Simulation summary

Within RPBE, TiSi5N8 (I-4) (remark: doubtful) is found to have a me* of 2.96 m_e.

Al1 In1 P1 Sb1 (P3m1) (under biaxial strain of -2.4% in the (10-10) plane) was studied in r2SCAN+SOC, where its electronic density of states near the Fermi level (within about 0.2 eV) equals 0.039 states/eV per atom.

zirconium tetrabromide (ZrBr4) (P2/c) (+3% equibiaxial strain in (001), other strain components zero) was studied in LDA, where its energy difference ΔE with respect to the unstrained lattice equals 5.455 meV per atom and its avg. in-plane stress (+ = tension) equals 0.868 GPa.

Ge1 N8 Si5 (Pm) (-3.6% equibiaxial strain in (001), other strain components zero) was studied in HSE06@PBE, where its computed direct gap Eg,dir equals 6.073 eV.

SrHF (F-43m) was studied in PET-OMat-S (machine-learned potential), where its cell volume per atom equals 16.8 Å3/atom.

Within PBE, copper (Cu) (under biaxial strain of -0.8% in the (001) plane) is found to have a cell volume per atom of 12.0 Å3/atom. When unstrained Cu (Fm-3m) is measured, the volume is 11.81 Å³/atom (diffraction).

Within PBEsol, Cs1 Mo2 O8 V1 (P-3m1) is found to have an a-axis lattice constant of 5.665 angstrom, a cell length c of 7.950 angstrom, a calculated density of 3.786 g/cm3, an avg. NN distance rNN of 1.896 angstrom, a distance from vanadium to the closest atom in its first coordination shell of 1.947 angstrom and a largest V–ligand distance in the first coordination shell of 1.947 angstrom. Measurements on Cs1 Mo2 O8 V1 (P-3m1) find a = 5.662, c = 7.976 Å (diffraction).

Within PBE, O4 Si1 Sn1 (Imm2) is found to have a me* of 0.74 m_e.

Al2 Lu1 O6 Ti1 (P4/mmm) (2.5 GPa) was studied in PBE, where its cell volume per atom equals 9.6 Å3/atom.

Within PBE, scandium(III) sulfide (Sc2S3) (C2/m) (+1% [010] uniaxial strain, lateral dimensions fixed) is found to have an avg. NN distance rNN of 2.563 angstrom, a distance from sulfur to the closest atom in its first coordination shell of 2.557 angstrom and a largest S–ligand distance in the first coordination shell of 2.649 angstrom.

La1 Zn1 (Pm-3m) was studied in r2SCAN, where its cell volume per atom equals 26.4 Å3/atom. As measured, it has a volume of 26.37 Å³/atom (diffraction).

Within CHGNet 0.3.0 (machine-learned potential), Co3Ge2 (P-6m2) (-0.75% uniaxial strain along [0001]) is found to have a cell volume per atom of 12.9 Å3/atom.

Within PET-MAD-S 1.6 (machine-learned potential), L12 Pt3Zn (Pm-3m) is found to have a polycrystalline P-wave velocity of 4.061 km s⁻¹, a transverse elastic wave velocity in the polycrystal of 1.932 km s⁻¹ and a Debye temperature ΘD from the average sound velocity of 263.6 K.

niobium monocarbide (NbC) (P63mc) was studied in r2SCAN, where its electronic density of states near the Fermi level (within about 0.4 eV) equals 0.433 states/eV per atom.

barium germanate (BaGeO3) (R32) was studied in r2SCAN+rVV10, where its mh* (harmonic average over directions) equals 2.018 m_e.

Within PBE, C1 Ge2 Hf1 Si2 (P3m1) is found to have a cell volume per atom of 16.7 Å3/atom.

Within PBEsol, hexagonal potassium bismuthide (P63/mmc) is found to have a formation energy per atom of -0.38 eV atom⁻¹. In experiments on it, the formation enthalpy is -226.5 kJ/mol, or -0.5869 eV/atom.

Within PBE, Li1 Na1 O6 Ta2 (R3) is found to have a wavenumber of the lowest-lying optical phonon at the Brillouin zone centre (negative if imaginary) of 121.1 1/cm, a relative permittivity εr (electronic contribution, averaged over directions) of 4.976, a direction-averaged n(0) of 2.231 and a signed birefringence (nε − nω) of -0.005.

In1 Lu1 O3 (P63/mmc) was studied in PBE+D3, where its cell volume per atom equals 14.2 Å3/atom.

Mo1 Ta3 (P4/mmm) (under biaxial strain of -1.5% in the (001) plane) was studied in PBE, where its computed band gap equals 0.00 eV.

Al1 Ga1 O6 Sc2 (P-6m2) (4 GPa) was studied in HSE06, where its computed band gap equals 5.38 eV.

A sheet of Ga2SeS was studied in PBE, where its E_vac − E_VBM equals 5.98 eV.

Within PBE+D2, titanium disulfide (TiS2) (P-3m1) is found to have a cell volume per atom of 19.3 Å3/atom. In the lab, it shows a volume of 19.14 Å³/atom (diffraction).

Nb1 S1 Se3 W1 (P3m1) (constrained to the WTiSSe3 lattice) was studied in LDA, where its electronic density of states near the Fermi level (within about 0.2 eV) equals 0.488 states/eV per atom.

Cd1 Ga1 Os2 Zn4 (R-3m) (4 GPa) was studied in PBE, where its cell volume per atom equals 14.6 Å3/atom.

Within PBE+D3(BJ), zinc blende cadmium selenide (F-43m) (under biaxial strain of -1.5% in the (111) plane) is found to have an energy difference ΔE with respect to the unstrained lattice of 3.277 meV per atom and an avg. in-plane stress (+ = tension) of -1.204 GPa.

Within r2SCAN, Al1 Ga1 N1 P1 (Cm) (under biaxial strain of +1.6% in the (001) plane) is found to have a computed direct gap Eg,dir of 0.618 eV.

Cd1 O2 Zn1 (P3m1) was studied in PBE, where its cell volume per atom equals 14.5 Å3/atom.

Within PET-OMat-S (machine-learned potential), Ag6 Ge1 S8 W1 (Pm) is found to have an isotropic shear modulus μ (Hill approximation) of 12.87 GPa, a Young's modulus (Voigt–Reuss–Hill average) of 35.33 GPa, a ν (Hill average) of 0.372, a polycrystalline P-wave velocity of 3.511 km s⁻¹, a transverse elastic wave velocity in the polycrystal of 1.584 km s⁻¹ and a Debye temperature ΘD from the average sound velocity of 185.8 K.

Within r2SCAN, In2O3 (P3121) (-0.5% biaxial strain in the (11-20) plane) is found to have a cell volume per atom of 12.2 Å3/atom. Measurements on unstrained In2O3 (R-3c) find a volume of 12.61 Å³/atom (diffraction).

Within PBE+D3(BJ), HfSSe (R3m) (-2.4% uniaxial strain along [1-100]) is found to have a cell volume per atom of 22.5 Å3/atom.

Nb1 S4 Sb1 (P-6m2) was studied in MS2, where its electronic density of states near the Fermi level (within about 0.2 eV) equals 0.629 states/eV per atom.